Benchmark for C5H9N2O8Y (C2221)

Volume. In the lab it is 10.38 Å³/atom (296 K, diffraction). Calculations give 10.21 Å³/atom with r2SCAN+rVV10.